Computed values

The neutral In vacancy (site 2 of 2) in tetragonal GaInAs₂ in P4̄m2 (24-atom cell) was studied in r2SCAN meta-GGA, where its calculated widest gap near the Fermi level equals 0.338 eV and its calculated gap between filled and empty levels equals 0.000 eV. Measurements on undoped Ga0.5In0.5As (alloy, F-43m) find a band gap of 0.81 eV. Within HSE06 hybrid DFT, the (112̄0) face of hexagonal-diamond germanium in P6₃/mmc (8.1 Å film, hydrogen-capped) is found to have an ionization potential of 5.1 eV. Within r2SCAN meta-GGA, triclinic InAl₃B₂N₆ in P1 is found to have a lattice constant a of 4.769 Å, a lattice constant b of 5.199 Å and a lattice constant c of 5.213 Å. A Sb-on-Ge substitution (site 1 of 3) in monoclinic Ge₃Si₃N₈ in Cc (1 in 6) was studied in DFT (PBEsol), where its net spin moment of the cell equals 0.944 μB and its largest spin moment on one atom equals 0.181 μB. orthorhombic AlGaSbAs in I2₁2₁2₁ was studied in DFT-LDA (remark: doubtful: it includes the strain energy of another functional's geometry), where its energy of mixing from GaAlSb2 and GaAlAs2 in the P-4m2 structure equals 14.72 meV/atom. The (1 1 0) face of tetragonal Ru₂TiTa in P4/mmm (4.4 Å film) was studied in r2SCAN meta-GGA (remark: doubtful: it includes the strain energy of another functional's geometry), where its surface energy equals 2.4 J/m². The (1 0 0) face of orthorhombic NiIrSi₂ in Pmn2₁ (5.2 Å film) was studied in DFT-LDA, where its density of states within about 0.2 eV of the Fermi level equals 0.423 states/eV per atom. Within r2SCAN meta-GGA, a free-standing 2D crystal of alpha-germanium(II) selenide (2 layers) is found to have an electron affinity of 3.5 eV. When GeSe (Pnma) is measured, the electron affinity is 4.27 eV (ionisation energy less the band gap). Al5CuNi4 in C2/m was studied in SevenNet-0 (machine-learned potential), where its transverse speed of sound in a polycrystal equals 2.863 km/s and its elastic Debye temperature equals 405.0 K. wolfram was studied in DFT (PBE), where its Poisson's ratio (Hill average) equals 0.290, its longitudinal speed of sound in a polycrystal equals 5.150 km/s, its transverse speed of sound in a polycrystal equals 2.801 km/s and its elastic Debye temperature equals 368.2 K. Measurements on it find a Poisson's ratio of 0.28 (bcc), a longitudinal speed of sound of 5200 m/s (typical value), a transverse speed of sound of 2.89 km/s (ultrasonic) and a Debye temperature of 400 K (calorimetric, low-temperature limit). The (101̄1) face of hexagonal Tl₂Ba in P6₃/mmc (8.0 Å film) was studied in vdW-DF-C09, where its density of states within about 0.2 eV of the Fermi level equals 0.822 states/eV per atom. Within DFT (PBEsol), neutral interstitial Cd in trigonal Cd₂BaSb₂ in P3̄m1 (30-atom cell) is found to have a density of states within about 0.4 eV of the Fermi level of 0.125 states/eV per atom.